{"compound": "Cu2Mg", "space_group": "Fd-3m, cubic", "system": "pressurized to 5 GPa", "method": "PW91", "density of states within about 0.2 eV of the Fermi energy [states/eV per atom]": 0.409}
{"compound": "Ru2RhCo", "space_group": "P2/m", "system": "+1.12% shear strain between [100] and [010]", "method": "rVV10", "density of states within about 0.2 eV of the Fermi energy [states/eV per atom]": 1.314, "mean carrier speed at the Fermi energy [10⁵ m/s]": 4.085, "strain energy per atom [meV atom⁻¹]": 0.918, "σ_shear [GPa]": 1.950}
{"compound": "FeNi", "space_group": "Pm-3m, cubic", "system": "pressurized to 2.5 GPa", "method": "DFT (PBE)", "cell parameter a [Å]": 2.845, "ρ [g cm⁻³]": 8.262, "mean nearest-neighbor separation [Å]": 2.464, "minimum distance from Ni to its nearest neighbors [Å]": 2.464, "longest Ni–X distance (X = first-shell neighbor) [Å]": 2.464, "ΔV/V_0 [%]": -1.372, "experiment": "FeNi (tetrataenite, P4/mmm) at ambient pressure: density 8.28 g/cm³"}
{"compound": "BaH2Cu3V2O10", "space_group": "C2/m", "system": "-1% biaxial strain in the (010) plane", "method": "DFT (PBE)", "theoretical band-gap energy [eV]": 0.00}
{"compound": "antifluorite Na2O", "system": "strained +3% in shear between [001] and [110]", "method": "DFT (PBEsol)", "electron effective mass [mₑ]": 0.32}
{"compound": "Nb2TaHfN4", "space_group": "P3m1, trigonal", "method": "DFT-LDA", "density of states within about 0.2 eV of the Fermi energy [states/eV per atom]": 0.271}
{"compound": "PtNa2", "space_group": "P6_3/mmc, hexagonal", "system": "biaxially strained by +0.5% in the (10-10) plane", "method": "DFT-LDA", "cell volume per atom [Å3/atom]": 19.3}
{"compound": "Ca3NAs", "space_group": "Pm-3m", "system": "on the lattice of Ca3NP", "method": "PBE+D3", "theoretical direct band gap [eV]": 0.645}
{"compound": "AlGa3N2P2", "space_group": "Cmm2, orthorhombic", "method": "PBEsol+D3(BJ)", "ΔH_f [eV per atom]": -0.47}
{"compound": "AlGaMn4B4", "space_group": "Cmmm, orthorhombic", "method": "MACE-MPA-0 (machine-learned potential)", "Voigt–Reuss–Hill shear modulus [GPa]": 127.9, "Young's modulus (Voigt–Reuss–Hill average) [GPa]": 319.1}
{"compound": "ZrAl2SrO6", "space_group": "Imm2, orthorhombic", "method": "RPBE", "electron effective mass [mₑ]": 1.25}
{"compound": "spinel Sc2MgS4", "system": "biaxially strained by -1.5% in the (001) plane", "method": "DFT (PBEsol)", "theoretical band-gap energy [eV]": 1.41, "experiment": "unstrained Sc2MgS4 (Fd-3m): band gap 3.0 eV (powder, 300 K, optical)"}